Sr2NBr in R-3m, C substituting for N, 1 in 7 | MACE-MPA-0+D3(BJ) (machine-learned potential) | substitution energy: 3.3 eV
face-centered cubic La | PET-OMat-S (machine-learned potential) | shear modulus (Hill average): 11.04 GPa | Young's modulus (Hill average): 28.25 GPa | elastic constant C11: 30.43 GPa | elastic constant C12: 16.83 GPa | elastic constant C44: 15.27 GPa | Poisson's ratio (Hill average): 0.280 [lab value: C11 34.5 GPa (fcc, single crystal, 298 K, metastable fcc phase), C12 20.4 GPa (fcc, single crystal, 298 K, metastable fcc phase), C44 18 GPa (fcc), Poisson's ratio 0.28 (fcc, polycrystal, derived from measured elastic moduli); La (P63/mmc): shear modulus 15 GPa (298 K); La (dhcp, P63/mmc): Young's modulus 38 GPa]
HfZrBr<sub>8</sub> in P2 | r2SCAN+D3(BJ) | density: 4.676 g/cm³ | mean distance to the nearest neighbour: 2.537 Å | lattice constant a: 6.542 Å | lattice constant b: 7.790 Å | lattice constant c: 6.687 Å | β of the conventional cell: 108.7 °
FePd in P6<sub>3</sub>/mmc | GGA-PBEsol | net moment: 1.6 μB per atom [lab value: Fe0.5Pd0.5 (alloy, Fm-3m): saturation moment per atom 1.604 μB]